Simulation summary

compound	space group	system	functional	remark	result	experiment
AlRhLi2	F-43m, #216	-	rev-vdW-DF2	-	mean atomic volume 14 Å³ per atom	volume = 13.57 Å³/atom (diffraction)
RuPd2NiGe4	Pm	-	DFT-PBE	-	density of states within about 0.2 eV of the Fermi energy 0.367 states/eV per atom	-
Co4CdCaO8	F-43m, #216	biaxially strained by -1% in the (001) plane	mBJ	doubtful	calculated band gap E_g 0.2 eV	-
InBPAs	R3m, #160	-	r2SCAN+rVV10	-	density of states within about 0.2 eV of the Fermi energy 0.240 states/eV per atom; average v_F 7.754 10⁵ m/s	-
RhFe3N	Pm-3m, #221	biaxially strained by -1.6% in the (111) plane	MACE-MPA-0 (machine-learned potential)	-	mean atomic volume 11 Å³ per atom	-
GaAlN2	Pmn21	-0.8% biaxial strain in the (001) plane	DFT-PBE	-	calculated band gap E_g 2.8 eV	-
Ga2InP3	P3m1, #156	in the InGa2As3 lattice	PET-MAD-S 1.6 (machine-learned potential)	-	VRH shear modulus G 38.08 GPa; aggregate Young's modulus Y (VRH) 88.99 GPa; stiffness matrix element C11 98.33 GPa; stiffness matrix element C12 20.17 GPa; stiffness matrix element C13 13.46 GPa; stiffness matrix element C33 111.9 GPa	-
Ga4P3As	Amm2	-	DFT-PBE	doubtful	ε_s 14	-